{"compound": "GaBAsSb", "space_group": "R3m, no. 160", "method": "PBEsol", "compression modulus [GPa]": 83}
{"compound": "fcc ScH2", "method": "PBEsol", "compression modulus [GPa]": 103, "observed": "bulk modulus = 114 GPa"}
{"compound": "pretulite (ScPO4)", "method": "PET-OMAD-S (machine-learned potential)", "compression modulus [GPa]": 158}
{"compound": "zinc-blende ZnS", "space_group": "F-43m, no. 216", "method": "PBEsol", "compression modulus [GPa]": 81, "observed": "bulk modulus = 76.9 GPa (zincblende, experimental value quoted from literature)"}
{"compound": "L21 AlCu2Ti", "system": "at a pressure of 16 GPa", "method": "PET-OMAD-S (machine-learned potential)", "compression modulus [GPa]": 205}
{"compound": "antifluorite K2Se", "space_group": "Fm-3m, no. 225", "method": "PBEsol", "compression modulus [GPa]": 17}
{"compound": "CdTi3N", "space_group": "Pm-3m, no. 221", "method": "PBEsol", "compression modulus [GPa]": 170}
{"compound": "VTaN2", "space_group": "P-6m2, no. 187", "method": "SevenNet-l3i5 (machine-learned potential)", "compression modulus [GPa]": 334}